| Formula | Space group | System | Theory | Remark | Result | experiment |
|---|---|---|---|---|---|---|
| AgMgSr₂ | P4mm | - | r²SCAN+SOC | - | mean atomic volume 34 Å³ per atom | - |
| Cs₄IrO₄ | C2/m | - | HSE | - | enthalpy of formation -1.2 eV/atom | - |
| AsYZr | P4/nmm | - | PET-MAD-S 1.6 (machine-learned potential) | - | mean atomic volume 22 Å³ per atom | - |
| MnAg2AuS4 | I-42m | - | HSE | without LO-TO splitting | highest optical phonon frequency at Γ 327 cm⁻¹ | - |
| Ni3In | Pm-3m | +2.4% uniaxial strain along [001] | HSE | without LO-TO splitting | highest optical phonon frequency at Γ 252 cm⁻¹ | - |
| gallium niobate | F4̄3m | - | PET-OMat-S (machine-learned potential) | - | mean atomic volume 26 Å³ per atom | GaNbO4 (C2): volume = 12.59 Å³/atom (diffraction) |
| AsAuSi | R3m | - | GGA-PBEsol | - | incompressibility 72 GPa | - |
| B₂BaCdO₅ | C2 | with the lattice vectors of BaMgB₂O₅ | sX-LDA | - | theoretical band gap E_g 4.4 eV | - |
| C₂GeSi₅ | Pmm2 | uniaxial strain ε = +1.2% along [100] | HSE | doubtful | theoretical E_g^dir 0.407 eV | - |
| strontium digermanide | R3̄m | - | HSE | - | DOS within ~0.2 eV of E_F 0.116 states/eV per atom | - |
| cadmium sulfide | P3₂21 | - | rev-vdW-DF2 | - | enthalpy of formation -0.7 eV/atom | CdS (wurtzite, P63mc): formation enthalpy = -144.3 kJ/mol (298 K) |
| IrRh₂V | Ama2 | - | PET-OMat-S (machine-learned potential) | without LO-TO splitting | highest optical phonon frequency at Γ 256 cm⁻¹ | - |
| EuZn | P4/mmm | - | LDA+U | - | magnetic moment per atom 0.0 μ_B/atom | - |
| YCuSe2 | Pnma | - | HSE | - | theoretical E_g^dir 2.287 eV | - |
| CdMgS₂ | R3m | +1.5% biaxial strain in (0001), no Poisson relaxation | HSE | - | theoretical band gap E_g 2.9 eV | - |
| BiSSb₃Te₅ | R3m | - | rVV10 | - | mean atomic volume 33 Å³ per atom | - |
| cubic mercury telluride | F4̄3m | +1.5% equibiaxial strain in (110) | PET-OMat-S (machine-learned potential) | - | elastic strain energy 3.754 meV per atom; average in-plane stress (σ_xx + σ_yy)/2 (tensile > 0) 1.010 GPa | - |
| I₅Li₂Rb₃ | Immm | - | mBEEF | - | mean atomic volume 40 Å³ per atom | - |
| Ag₂CdGeS₂Se₂ | Fmm2 | - | PET-OMat-S (machine-learned potential) | without LO-TO splitting | highest optical phonon frequency at Γ 319 cm⁻¹ | - |
| Ag3IrAu2 | P4/mmm | - | r²SCAN | - | theoretical band gap E_g 0.0 eV | - |
| NiAs-type chromium monotelluride | - | - | r²SCAN+rVV10 | - | enthalpy of formation -0.4 eV/atom | - |
| Hf3TiRh2 | P4mm | -1.5% biaxial strain in the (001) plane | GGA-PBEsol | - | DOS within ~0.2 eV of E_F 0.646 states/eV per atom; elastic strain energy 5.279 meV per atom; average in-plane stress (σ_xx + σ_yy)/2 (tensile > 0) -3.154 GPa | - |
| Al₃Bi₄In | Cm | - | PET-OMAD-S (machine-learned potential) | - | enthalpy of formation 0.1 eV/atom | - |
| sodium orthovanadate | P4̄3m | - | PET-OMat-S (machine-learned potential) | - | polycrystalline longitudinal elastic wave velocity v_l 5.684 km s⁻¹; aggregate shear-wave velocity V_S 3.089 km s⁻¹; elastic Debye temperature θ_D 412.2 K | - |